DFT results

Ti<sub>2</sub>Co<sub>6</sub>B in #225 by PET-OMat-S (machine-learned potential) -> lowest optical phonon frequency at Γ (imaginary shown as negative) 141.8 1/cm
Ca6Ag16N in Im-3m, neutral Ag interstitial, 46-atom cell, from the pure elements by HSE06 (remark: doubtful: it includes the strain energy of another functional's geometry) -> defect formation enthalpy ΔH<sub>f</sub> 2.23 eV
PtAg, (110) thin film, ~8 Å slab cut parallel to the {100} planes of the cubic parent structure by HSE06 -> work function φ 4.84 eV
Ca3YPt4 in I4/mmm, neutral Y vacancy, 32-atom cell by r2SCAN -> N(E) within ~0.4 eV of E<sub>F</sub> 0.260 states/eV per atom
MgZrIrAl in F-43m, Ga substituting for Al, 25% Ga by PBEsol -> calculated widest gap in the density of states around E<sub>F</sub> 0.933 eV, calculated HOMO-LUMO gap 0.933 eV
In<sub>4</sub>GaAl<sub>2</sub>As<sub>7</sub> in #8 by r2SCAN -> a 13.86 angstrom, b-axis lattice constant 4.182 angstrom, lattice constant c 12.56 angstrom
RuIrCu in #129 by MACE-MPA-0 (machine-learned potential) -> incompressibility 230 GPa
Mg<sub>3</sub>Pd<sub>3</sub>Ga<sub>2</sub> in #63 by MACE-MPA-0 (machine-learned potential) -> formation energy per atom -0.59 eV per atom
CoPd<sub>2</sub> in #139, (001) face, slab thickness = 16.6 Å by HSE06 -> net magnetization 0.95 μB/atom
Ga<sub>3</sub>AlBAs<sub>5</sub> in #44, Be<sub>Al</sub> defect, sublattice concentration 1/5 by r²SCAN+SOC (remark: doubtful: it includes the strain energy of another functional's geometry) -> substitution energy E<sub>sub</sub> 0.86 eV
BaSrMg<sub>4</sub>Ti<sub>4</sub>O<sub>14</sub> in #8 by PBEsol -> formation energy per atom -3.00 eV per atom
Zr<sub>3</sub>Co<sub>2</sub>In<sub>3</sub> in #157 by r2SCAN -> a 7.258 angstrom, lattice constant c 3.297 angstrom
Sr<sub>2</sub>Zr<sub>2</sub>Sb<sub>2</sub>OF<sub>2</sub> in #139, neutral V<sub>Sr</sub> defect, 36 atoms/cell by PBEsol -> N(E) within ~0.4 eV of E<sub>F</sub> 0.305 states/eV per atom
Zn8S3Se2Te3 in Pm, Sb substituting for Se (site 2 of 2), 1 in 4 by HSE06 (remark: doubtful) -> calculated widest gap in the density of states around E<sub>F</sub> 0.872 eV, total magnetization of the cell 0.000 μB, largest atomic spin magnetic moment 0.000 μB
Sc<sub>3</sub>Pd<sub>12</sub>Sb in #123, neutral V<sub>Pd</sub> defect (site 1 of 5), 32 atoms/cell by r2SCAN -> N(E) within ~0.4 eV of E<sub>F</sub> 0.429 states/eV per atom
Ti4InSiC2 in P-6m2, B substituting for C, 1 in 8 by r2SCAN -> substitution energy E<sub>sub</sub> 1.27 eV
NiAu<sub>2</sub>, (001) thin film, about 13 Å thick, with silver in place of the outermost gold by HSE06 -> calculated bandgap 0.00 eV
Au<sub>3</sub>In<sub>4</sub>Sb<sub>2</sub> in #156 by PBEsol (remark: doubtful) -> N(E) within ~0.4 eV of E<sub>F</sub> 0.351 states/eV per atom
Sc<sub>2</sub>AgSi<sub>2</sub> in #127, neutral Xe<sub>i</sub> defect, 30 atoms/cell by HSE06 -> N(E) within ~0.4 eV of E<sub>F</sub> 0.304 states/eV per atom
ZnTe in P6422, (11-20) surface, 9.2 Å film by PBEsol -> E<sub>surf</sub> 0.40 J m-2; vs measured: ZnTe (F-43m): surface energy 0.56 J/m² ((110) face, fracture energy, fracture experiments)
RhClI<sub>2</sub> in #12 by rVV10 -> calculated bandgap 0.64 eV
aluminium in #139, Ir<sub>Al</sub> defect, 1.56% Ir doping by vdW-DF-cx -> N(E) within ~0.4 eV of E<sub>F</sub> 0.379 states/eV per atom
MgCu4Sn-type MgPrNi<sub>4</sub>, neutral Mg<sub>Ni</sub> defect, relative to the pure elements, supercell of 24 atoms by PET-OMat-S (machine-learned potential) -> defect formation enthalpy ΔH<sub>f</sub> 0.66 eV
stannite copper cadmium tin sulphide, Si<sub>S</sub> defect, sublattice concentration 1/16 by MACE-MPA-0 (machine-learned potential) -> substitution energy E<sub>sub</sub> 1.81 eV
Hf<sub>3</sub>Ru<sub>2</sub>Ir in #123, neutral Ru<sub>Ir</sub> defect, 24 atoms/cell by r2SCAN -> N(E) within ~0.4 eV of E<sub>F</sub> 0.473 states/eV per atom
Mg<sub>3</sub>Gd<sub>2</sub>Ni<sub>2</sub> in #65, (110) face, slab thickness = 7.6 Å by HISS (remark: doubtful: it includes the strain energy of another functional's geometry) -> E<sub>surf</sub> 1.07 J m-2
cesium trifluorostannate in #62, (010) face, slab thickness = 4.5 Å by r2SCAN (remark: doubtful: it includes the strain energy of another functional's geometry) -> E<sub>surf</sub> 0.14 J m-2
Sc<sub>4</sub>S<sub>5</sub>Se in #12 by PBEsol -> G<sub>VRH</sub> 31.45 GPa, Young's modulus (Voigt–Reuss–Hill average) 78.83 GPa, polycrystalline Poisson's ratio ν (Hill average) 0.253, v<sub>L</sub> (polycrystal) 5.409 km/s, v<sub>t</sub> (polycrystal) 3.109 km/s, θ<sub>D</sub> from the mean sound velocity 370.3 K
BaPt<sub>2</sub>CuGa<sub>4</sub> in #166, (10-10) face, slab thickness = 4.9 Å by PBEsol (remark: doubtful) -> N(E) within ~0.2 eV of E<sub>F</sub> 0.404 states/eV per atom
CaCoSi in #129, (100) face, slab thickness = 17.4 Å by LDA (remark: doubtful: it includes the strain energy of another functional's geometry) -> E<sub>surf</sub> 1.49 J m-2
Ba<sub>3</sub>In<sub>2</sub>WO<sub>9</sub> in #164 by HSE06 -> calculated widest gap in the density of states around E<sub>F</sub> 3.871 eV, calculated HOMO-LUMO gap 3.871 eV
Ba<sub>2</sub>OTe in #129, Br<sub>O</sub> defect, sublattice concentration 1/8 by HSE06 -> calculated widest gap in the density of states around E<sub>F</sub> 2.227 eV, total magnetization of the cell 1 μB, largest atomic spin magnetic moment 0.013 μB; vs measured: undoped Ba2OTe (P4/nmm): band gap 2.93 eV (single crystal, optical absorption edge)